Simulation summary

* Be3PoTe2 (#156): r2SCAN+rVV10 static dielectric constant used in the polaron calculation 8.6, mean longitudinal optical phonon energy ħω_LO 60 meV
* dititanium trioxide (#60): r2SCAN+U V/N 10.4 A^3/atom [experiment: Ti2O3 (R-3c): volume 10.44 Å³/atom (diffraction)]
* radium tin oxide (Ra3SnO) (#221), (110) surface: r2SCAN+rVV10 electron work function 1.78 eV
* tungsten hemiboride (#140): r²SCAN shear modulus G 168 GPa, modulus of elasticity in tension 435 GPa
* Ca2Si (Fm-3m): HSE calculated min. direct gap 1.06 eV [experiment: Ca2Si (Pnma): band gap 0.9 eV (298 K)]
* beryllium cobalt oxide (BeCo2O4) (#186): Boltzmann equation in r2SCAN+U+rVV10 proportion of κ_lat due to intermode phonon tunnelling at 300 K (Boltzmann transport, r²SCAN+U) 1.00 %, lattice thermal conductivity along the least conductive direction at 300 K (BTE, r2SCAN+U) 65.05 W/m·K, κ_L,max/κ_L,min at 300 K from the r²SCAN+U phonon BTE 1.02, mean fractional linewidth ⟨Γ/ω⟩ at T = 300 K from the r2SCAN+U phonon Boltzmann equation 0.20 %, directionally averaged lattice thermal conductivity κ_lat at 300 K from r2SCAN+U with van der Waals corrections 65.8 W/m·K
* tin oxide (Sn23O44) (#10): r²SCAN ΔH_f -1.81 eV/atom
* ilmenite-type ZnGeO3 (R-3): r²SCAN LTC in the direction of easiest heat flow at 300 K from the phonon Boltzmann equation at the r2SCAN level 10.66 W/m·K
* Ca4VO5 (I4/m): r2SCAN+U ΔH_f -3.04 eV/atom
* InNbO4 (P2/c): r²SCAN V/N 12.1 A^3/atom [experiment: volume 11.96 Å³/atom (diffraction)]
* Zn2PN3 (#36): r2SCAN+rVV10 ΔH_f -0.60 eV/atom
* GaTlSi7Te12 (#1): HSE calculated bandgap 2.36 eV